Calculated properties

Within PET-OMat-S (machine-learned potential), LaScAl2O6 (I-42m) is found to have a volume of 10 Å³ per atom.

Within GGA-PBEsol, Mg3Al2N4 (C2/c) is found to have a volume of 11 Å³ per atom.

Within PBE+D3(BJ), AlB2As3 (P-3m1) is found to have a volume of 16 Å³ per atom.

Within PET-OMat-S (machine-learned potential), Ni3Pd3Mn2 (P4mm) is found to have a volume of 13 Å³ per atom.

Within rev-vdW-DF2, SnReSe4 (P2/m) (at 1.5 GPa) is found to have a volume of 22 Å³ per atom.

Within LDA, VTa3O10 (Pm) (external pressure of 12 GPa) is found to have a volume of 12 Å³ per atom.

Ni3CoGeSi3 (Pm) (under biaxial strain of +1% in the (010) plane) was studied in r²SCAN, where its volume equals 12 Å³ per atom.

Within GGA-PBEsol, ordered InP0.25As0.5Sb0.25 (Pm) is found to have a volume of 29 Å³ per atom.

CdPbSSe (P4/mmm) was studied in r²SCAN, where its volume equals 25 Å³ per atom.

Within MACE-MPA-0 (machine-learned potential), ordered Sr0.5Ca0.5SnO3 (Fm-3m) is found to have a volume of 14 Å³ per atom.

Within GGA-PBEsol, NiCo3Ge4 (R3) is found to have a volume of 12 Å³ per atom.

As measured, CaB2SnO6 (R-3) at ambient pressure has a volume of 10.96 Å³/atom (diffraction). Within GGA-PBE, nordenskiöldine (CaB2SnO6) (external pressure of 16 GPa) is found to have a volume of 10 Å³ per atom.

Within LDA, WMoTe4 (Cm) is found to have a volume of 25 Å³ per atom.

Within GGA-PBE, CoMnV2As2 (R3m) (under biaxial strain of -4.5% in the (11-20) plane) is found to have a volume of 13 Å³ per atom.

Within SevenNet-0 (machine-learned potential), Al2YLaO6 (Imm2) (-3% [001] uniaxial strain) is found to have a volume of 11 Å³ per atom.

Zr2Rh (I4/mcm) was studied in optB88-vdW, where its volume equals 20 Å³ per atom.